DFT results

Q: What does rev-vdW-DF2 give for SnNbMoSe6 (P3m1) (on the lattice of SnVMoSe6)?
A: The N(E) within ~0.2 eV of EF is 0.417 states/eV per atom.

Task: estimate the DFT (PBEsol) result for Cd3Zn3STe5 (Cm) (-1.5% biaxial strain in the (001) plane, other dimensions held) (remark: doubtful).
Answer: E_strain 5.183 meV/atom

Task: estimate the r2SCAN+D3(BJ) result for Sn₃CdO₄ (Pmm2, no. 25) (at 3 GPa) (remark: doubtful).
Answer: N(E) within ~0.2 eV of EF 0.080 states/eV per atom

Q: What does DFT (PBEsol) give for ordered Si₀.₅Ge₀.₅ (P-3m1, no. 164) (biaxially strained by -2.4% in the (0001) plane)?
A: The E_strain is 16.52 meV/atom and the average in-plane stress (σxx + σyy)/2 (tensile > 0) is -5.221 GPa.

Task: estimate the EAM (force field) result for Ag (Im-3m).
Answer: total energy with respect to the P63/mmc structure 36.64 meV/atom

Task: estimate the EAM (force field) result for Fe3CoNi8 (Pmmm) (-0.75% biaxial strain in the (100) plane).
Answer: V/N 11.1 Å³/atom

Experimentally, MgCsCl3 (P63/mmc) has a band gap of 8.5 eV.
Task: estimate the PBE0@PBE result for hexagonal MgCsCl₃.
Answer: calculated Eg 7.21 eV

Task: estimate the SevenNet-l3i5+D3(BJ) (machine-learned potential) result for AlIn₂AsSb₂ (P3m1, no. 156) (at 4 GPa).
Answer: minimum optical phonon frequency ω_min at the Γ point (imaginary modes negative) 16.51 cm-1

Q: What does DFT (PBE) give for an isolated sheet of NbS₂?
A: The work function φ is 5.30 eV.

Q: What does SevenNet-l3i5 (machine-learned potential) give for Si5C3Ge2 (I-4m2) (+1.6% biaxial strain in the (001) plane, other dimensions held) (remark: doubtful: it relaxed to a cell whose proportions differ from the given one's by over 8%)?
A: The E_strain is 5.072 meV/atom and the average in-plane stress (σxx + σyy)/2 (tensile > 0) is 3.448 GPa.

Q: What does optB88-vdW give for W2Ti2SeSTe6 (Pm)?
A: The N(E) within ~0.4 eV of EF is 0.409 states/eV per atom.

Task: estimate the DFT (PBE) result for Na₄GeCS₆ (Cm, no. 8).
Answer: calculated Eg 1.27 eV

Task: estimate the PBE+U result for NiCoK₃O₄ (Cmcm, no. 63).
Answer: heat of formation -1.44 eV/atom

Task: estimate the DFT (PBEsol) result for TaNb2VO10 (P-4) (-3.6% biaxial strain in the (001) plane).
Answer: unit cell dimension a 6.591 Å, lattice constant c 4.141 Å, mass per unit volume 5.333 g/cm³, mean distance to the closest neighbouring atom 1.770 Å, shortest V nearest-neighbour distance 1.712 Å and largest V–ligand distance in the first coordination shell 1.712 Å

In experiments on InSb (F-43m), the band gap is 0.17 eV (zincblende, 300 K).
Task: estimate the HSE06 hybrid DFT result for zinc-blende InSb (F-43m).
Answer: calculated lowest direct band-gap energy E_dir 0.285 eV

Q: What does DFT (PBEsol) give for TiSiO₄ (I4₁md, no. 109)?
A: The electron band mass is 1.87 m0.

Task: estimate the r2SCAN meta-GGA result for TlMgCa₆ (R-3m, no. 166) (biaxially strained by +1.5% in the (0001) plane).
Answer: unit cell dimension a 5.889 Å, lattice constant c 28.32 Å, mass per unit volume 2.748 g/cm³, mean distance to the closest neighbouring atom 3.501 Å, shortest Tl nearest-neighbour distance 3.405 Å and largest Tl–ligand distance in the first coordination shell 3.576 Å

Task: estimate the DFT (PBEsol) result for forsterite (Mg2SiO4) (Pnma) (-0.8% uniaxial strain along [100]).
Answer: electron band mass 0.41 m0

Experimentally, MgO (Fm-3m) has a band gap of 7.8 eV (direct).
Task: estimate the GW (G0W0 from PBE) result for MgO.
Answer: calculated Eg 6.90 eV

In experiments on unstrained IrCoSr3O6 (R-3c), the ordered moment is 3.6 μB (for Co, 4 K, neutron powder diffraction).
Q: What does DFT (PBEsol) give for IrCoSr₃O₆ (R-3c, no. 167) (biaxially strained by +4.5% in the (0001) plane)?
A: The N(E) within ~0.4 eV of EF is 0.460 states/eV per atom, the degree of spin polarisation around EF is -57.88 %, the highest spin moment of any atom is 2.596 μ_B and the average in-plane stress (σxx + σyy)/2 (tensile > 0) is 9.400 GPa.

Q: What does PW91 give for Fe₂Mo₂NbSc (Imm2, no. 44) (+1% [010] uniaxial strain, lateral dimensions fixed)?
A: The N(E) within ~0.2 eV of EF is 1.074 states/eV per atom, the E_strain is 1.334 meV/atom and the tension-positive uniaxial stress is 2.981 GPa.

Q: What does DFT (PBEsol) give for EuSiSb2 (P3m1) (remark: doubtful)?
A: The N(E) within ~0.2 eV of EF is 0.873 states/eV per atom and the degree of spin polarisation around EF is 32.67 %.

Q: What does DFT (PBEsol) give for HfV2Nb2N5 (R3m)?
A: The V/N is 9.9 Å³/atom.

When Al (Fm-3m) is measured, the shear modulus is 24.5 GPa, the Young's modulus is 68.9 GPa (fcc), the C11 is 106.8 GPa (fcc, single crystal), the C12 is 61.3 GPa (cubic, single crystal, 298 K) and the C44 is 28.5 GPa (fcc).
Task: estimate the SevenNet-l3i5 (machine-learned potential) result for Al.
Answer: Voigt–Reuss–Hill shear modulus 17.54 GPa, Young's modulus (Voigt–Reuss–Hill average) 48.85 GPa, C11 103.6 GPa, C12 62.05 GPa and C44 15.65 GPa

Q: What does PBE0@PBE give for SrLaGaO4 (I4mm) (+1% uniaxial strain along [110])?
A: The calculated lowest direct band-gap energy E_dir is 6.189 eV.

Q: What does r2SCAN meta-GGA give for ordered Co₂Hf₀.₅Zr₀.₅Si₂ (P4/mmm, no. 123)?
A: The unit cell dimension a is 3.708 Å, the lattice constant c is 9.568 Å, the mass per unit volume is 7.796 g/cm³, the mean distance to the closest neighbouring atom is 2.349 Å, the shortest Hf nearest-neighbour distance is 2.868 Å and the largest Hf–ligand distance in the first coordination shell is 3.011 Å.

Measurements on unstrained TiPbO3 (I4/m) find a volume of 14.65 Å³/atom (293 K, diffraction).
Q: What does PET-MAD-S 1.6 (machine-learned potential) give for PX-phase TiPbO₃ (biaxially strained by +1.5% in the (001) plane)?
A: The V/N is 15.0 Å³/atom.

Q: What does PW91 give for BaBPF10 (P-62m) (remark: doubtful: it includes the strain energy of another functional's geometry)?
A: The heat of formation is -3.07 eV/atom.

Q: What does DFT (PBE) give for HfWO5 (Pmn21) (at 8 GPa) (remark: doubtful)?
A: The hole conductivity effective mass (directional harmonic mean) is 1.406 m0.

Q: What does DFT (PBE) give for ordered Sn₀.₂₅Ge₀.₇₅ (P3m1, no. 156)?
A: The V/N is 26.9 Å³/atom.

Q: What does DFT-LDA give for WNbCrN3 (Imm2)?
A: The N(E) within ~0.2 eV of EF is 0.463 states/eV per atom, the degree of spin polarisation around EF is 27.44 % and the highest spin moment of any atom is 2.371 μ_B.

Q: What does DFT (PBEsol) give for CO₂ (C2, no. 5) (biaxially strained by -4.5% in the (001) plane)?
A: The E_strain is 36.11 meV/atom and the average in-plane stress (σxx + σyy)/2 (tensile > 0) is -13.91 GPa.